With r2SCAN meta-GGA, we obtain for the (110) Fe2NiSi surface (Fm-3m) a surface energy of 1.32 J/m^2.
Calculations on the (001) Sn4SbPTe4 surface (C2/m) with r2SCAN meta-GGA yield a work function φ of 4.00 eV.
Calculations on SrMg2N2 (Pnma) with HSE06 hybrid DFT yield a theoretical electronic band gap of 3.15 eV.
With r2SCAN meta-GGA, we obtain for InBr3 (Fddd) an atomic volume of 32.6 Å^3/atom. When InBr3 (C2/m) is measured, the volume is 30.33 Å³/atom (diffraction).